Computed values

Sm<sub>2</sub>B<sub>4</sub>O<sub>9</sub> (space group P-1) by r²SCAN => V/N 9.6 Å³ per atom
Al<sub>4</sub>InCuS<sub>8</sub> (space group F-43m) by r²SCAN => V/N 18.4 Å³ per atom
Sn<sub>15</sub>HfZn<sub>8</sub>O<sub>40</sub> (space group Cm) by r²SCANh => V/N 13.0 Å³ per atom
1T-MoS2 (space group P-3m1) by r²SCAN+rVV10 => V/N 17.9 Å³ per atom; vs lab value: MoS2 (R3m): volume = 17.68 Å³/atom (diffraction)
Bi<sub>2</sub>Sr<sub>3</sub>O (space group Cmcm) by r²SCAN => V/N 31.1 Å³ per atom
AlHf<sub>2</sub>N MAX phase (space group P6<sub>3</sub>/mmc) by LDA => V/N 15.1 Å³ per atom
SnAgMn (space group F-43m) by r²SCAN => V/N 21.5 Å³ per atom
CdAuSb (space group F-43m) by r²SCAN => V/N 24.0 Å³ per atom
MgBi<sub>12</sub>Sr<sub>7</sub>O<sub>38</sub> (space group R3) by r²SCANh => V/N 15.6 Å³ per atom
BeZn<sub>8</sub>Cd<sub>3</sub>Te<sub>12</sub> (space group P1) by HSEsol => V/N 28.8 Å³ per atom
CoGd<sub>3</sub>Ge<sub>2</sub> (space group Pnma) by r²SCAN => V/N 22.9 Å³ per atom
Ir<sub>2</sub>Ru (space group P-3m1) by r²SCAN => V/N 14.0 Å³ per atom
ordered AgGa<sub>0.5</sub>Al<sub>0.5</sub>Te<sub>0.0625</sub>Se<sub>1.9375</sub> (space group P1) by HSEsol => V/N 24.2 Å³ per atom
CuAg<sub>2</sub>PO<sub>4</sub> (space group P1) by HSE06 => V/N 13.4 Å³ per atom
Sr<sub>23</sub>GeNb<sub>4</sub>O<sub>32</sub> (space group Cm) by r²SCAN => V/N 17.4 Å³ per atom
K3Zn2F7 (space group I4/mmm) by HSE06 => V/N 14.8 Å³ per atom; vs lab value: volume = 14.60 Å³/atom (diffraction)
CdNiSc<sub>4</sub> (space group F-43m) by r²SCAN => V/N 20.9 Å³ per atom
BiIn<sub>2</sub>P (space group I-42d) by r²SCAN+rVV10 => V/N 31.0 Å³ per atom
ordered Hg<sub>0.25</sub>Zn<sub>0.75</sub>O (space group Pmn2<sub>1</sub>) by HSE06 => V/N 13.2 Å³ per atom
Cr2ZrO8 (space group P-3m1) by r²SCAN => V/N 15.1 Å³ per atom
Cr<sub>15</sub>Ca<sub>16</sub>AsO<sub>48</sub> (space group P-1) by r²SCAN+U => V/N 10.5 Å³ per atom
Sn<sub>7</sub>Cu<sub>2</sub>Ca<sub>6</sub> (space group C2/m) by r²SCAN => V/N 26.6 Å³ per atom; vs lab value: volume = 26.78 Å³/atom (293 K, diffraction)
Pd<sub>2</sub>ScCa (space group P4/mmm) by r²SCAN => V/N 19.7 Å³ per atom
OsHo<sub>6</sub>O<sub>12</sub> (space group R-3) by r²SCAN+rVV10 => V/N 13.1 Å³ per atom
orthorhombic Al<sub>6</sub>Mn by r²SCAN => V/N 15.1 Å³ per atom
Zr<sub>4</sub>HfN<sub>4</sub> (space group I4/m) by r²SCAN+rVV10 => V/N 13.2 Å³ per atom
Bi<sub>3</sub>Pd<sub>2</sub>Te (space group P-3m1) by r²SCAN+rVV10 => V/N 26.0 Å³ per atom
Lu4Al2O9 (space group P21/c) by HSE06 => V/N 13.0 Å³ per atom
InSbO<sub>4</sub> (space group P2/c), no spin by r²SCAN => V/N 12.1 Å³ per atom
Sn(SO3)2 (space group Pa-3), no spin by HSE06 => V/N 14.4 Å³ per atom
SnCdCu<sub>2</sub>Te<sub>2</sub>S<sub>2</sub> (space group Fmm2) by r²SCANh => V/N 25.4 Å³ per atom
AlRuTi<sub>2</sub> (space group P4/mmm) by r²SCAN => V/N 15.1 Å³ per atom